Crystal, measured, Functional, Remark, Unit cell dimension a [Å]
Heusler Pd2ZrAl, "a = 6.406 Å (polycrystal, powder XRD)", RPBE, the lattice has imaginary phonons at 295 K in one or more functionals, 6.5064